YAgSe2 (space group P-421m) / hybrid DFT (HSE06) / theoretical smallest direct gap: 1.83 eV
YCdInSn (space group Pmmm) / DFT (r2SCAN) / theoretical E_gap: 0.00 eV
CaNb2O6 (space group C2/m) / DFT (PBE) / volume per atom: 14.2 Å³ per atom; vs experiment: CaNb2O6 (Pbcn): volume = 12.41 Å³/atom (diffraction)
Ba2NH (space group P-3m1) / r2SCAN+rVV10 / density: 5.35 g/cm3 / E_coh: 3.63 eV atom⁻¹
Cs2K2ZnP2 (space group R-3m) / Slack's formula on r2SCAN+rVV10's elastic constants / Slack-model lattice thermal conductivity κ_L at room temperature: 0.9 W/mK
Mg4GeS5 (space group I4) / DFT (r2SCAN) / formation energy per atom: -1.35 eV atom⁻¹
SrAl2S4 (space group I422) / r2SCAN+rVV10 / volume per atom: 23.2 Å³ per atom
YNiAl4 (space group Cmcm) / DFT (r2SCAN) / volume per atom: 17.0 Å³ per atom
TlCuI2 (space group I-4m2) / hybrid DFT (HSE06) / theoretical smallest direct gap: 2.83 eV
Li2ZnTiO4 (space group I-4), temperature: 300 / Boltzmann equation in PET-MAD, on a structure that the potential relaxed and DFT didn't / relative weight of the Wigner coherence term in κ_lat at room temperature (BTE with an ML interatomic potential): 1 % / fraction of the scattering of heat-carrying phonons arising from four-phonon (4ph) processes at room temperature in a Boltzmann transport calculation with a machine learning interatomic potential (MLIP): 6 % / phonon mean free path at which the normalized cumulative κ_L reaches 0.5 (BTE with an MLFF, T = 300 K): 43.9 nm
Pb3BiCuSnTe6 (space group P63) / DFT (r2SCAN) / formation energy per atom: -0.28 eV atom⁻¹
AgSn5As3P (space group R3m) / r2SCAN+rVV10 / net spin moment: 0.00 μB/atom
Zr2AuH2 (space group I4/mmm) / DFT (r2SCAN) / density: 9.39 g/cm3 / E_coh: 4.47 eV atom⁻¹ / density of states at the Fermi level: 0.59 per eV per atom
VOBr2 (space group Immm) / hybrid DFT (HSE06) / theoretical E_gap: 1.46 eV
SrZnF4 (space group I41/a) / hybrid DFT (HSE06) / theoretical smallest direct gap: 7.61 eV
NaSr2SbS4 (space group Cm) / r2SCAN+rVV10 / net spin moment: 0.00 μB/atom